First-principles data

Task: estimate the HSE06 result for ordered In0.5Ga0.5As0.25Sb0.75 [P-4m2, No. 115].
Answer: Debye temperature from elastic constants 247.2 K

Task: estimate the MS1 result for Ti2MoAlC2 [P63mc, No. 186].
Answer: density of electronic states g(E) within roughly 0.4 eV on either side of the Fermi level 0.339 states/eV per atom

Q: What does r2SCAN give for Ir2Al3 [P-3m1, No. 164]?
A: The density of electronic states g(E) within roughly 0.2 eV on either side of the Fermi level is 0.502 states/eV per atom.

Q: What does vdW-DF-cx give for ordered Mg0.25Hg0.75S [P3m1, No. 156]?
A: The formation energy per atom is -0.75 eV atom⁻¹.

Q: What does MS1 give for V6CO2 [P-31m, No. 162] (remark: doubtful: it includes the strain energy of another functional's geometry)?
A: The formation energy per atom is -1.03 eV atom⁻¹.

Q: What does PBEsol give for Mg2Pt3As [R-3m, No. 166]?
A: The elastic modulus C33 is 283.5 GPa, the elastic modulus C44 is 39.05 GPa, the Poisson's ratio (Voigt–Reuss–Hill average) is 0.325, the longitudinal acoustic velocity (polycrystalline average) is 4.468 km s⁻¹, the S-wave velocity of the polycrystalline material is 2.275 km s⁻¹ and the Debye temperature from elastic constants is 297.5 K.

Q: What does LDA give for BaTiP2O8 [P-3m1, No. 164]?
A: The average volume per atom is 13.6 Å³ per atom.

Task: estimate the PBEsol result for CuPtAg4 [C2/m, No. 12].
Answer: calculated energy gap 0.00 eV

Q: What does PET-OMAD-S (machine-learned potential) give for MgCN2 [P63/mmc, No. 194] (at 3 GPa)?
A: The average volume per atom is 10.5 Å³ per atom.

Task: estimate the DD-RSH-CAM result for ordered Zn0.5Cd0.5Se [P3m1, No. 156] (3 + 3 superlattice).
Answer: calculated energy gap 2.15 eV
Experimentally, Zn0.5Cd0.5Se (alloy, F-43m) has a band gap of 2.1 eV (experimental value quoted from Adachi's 2009 compilation).

Q: What does PET-OMat-S (machine-learned potential) give for TiAu2Cd [Fm-3m, No. 225]?
A: The wavenumber of the lowest-lying optical phonon at the Brillouin zone centre (negative if imaginary) is 80.69 1/cm.

Task: estimate the LDA+SOC result for Fr2SeS2 [Cmc21, No. 36] (remark: doubtful: it includes the strain energy of another functional's geometry).
Answer: formation energy per atom -0.84 eV atom⁻¹